SrPb2Te3 (space group P-3m1) | r2SCAN | volume 36.0 Å³/atom
SrNb2O6 (space group P-31m) | BLYP | volume 15.2 Å³/atom [lab value: SrNb2O6 (P21/c): volume = 13.18 Å³/atom (diffraction)]
Sr2SnO4 (space group P21/c), +0.8% uniaxial strain along [010] | SevenNet-0 (machine-learned potential) | volume 17.2 Å³/atom
Re3Ru (space group Imm2), -1.2% uniaxial strain along [001] | r2SCAN | volume 14.3 Å³/atom
HfFeRhTl (space group F-43m) | r2SCAN | volume 16.1 Å³/atom
Zn2InSb2 (space group P-3m1) | r²SCAN+SOC | volume 25.0 Å³/atom
Ru3Al5 (space group C2/m) | PET-OMat-S (machine-learned potential) | volume 14.0 Å³/atom
MgCdHg2Te4 (space group P4mm) | r2SCAN | volume 28.1 Å³/atom
WZr2Se3Te3 (space group Cm), at 4 GPa | r²SCAN+rVV10 | volume 23.8 Å³/atom
Hf2CrMn (space group Fm-3m) | r2SCAN | volume 16.7 Å³/atom
WGeO4 (space group Pnna), +2% biaxial strain in the (001) plane | PBEsol | volume 13.4 Å³/atom
Sc2AsS (space group R-3m) | r2SCAN | volume 19.1 Å³/atom
Sc3Ti2N4 (space group R-3m) | r2SCAN | volume 11.8 Å³/atom
In2TiS3 (space group P21/m) | rev-vdW-DF2 | volume 22.1 Å³/atom
AuS2Cl (space group C2221), -1% uniaxial strain along [100] | PET-OMAD-S+D3(BJ) (machine-learned potential) | volume 22.2 Å³/atom
Sc2Pt8P (space group P4/mmm), at 1.5 GPa | r2SCAN | volume 15.6 Å³/atom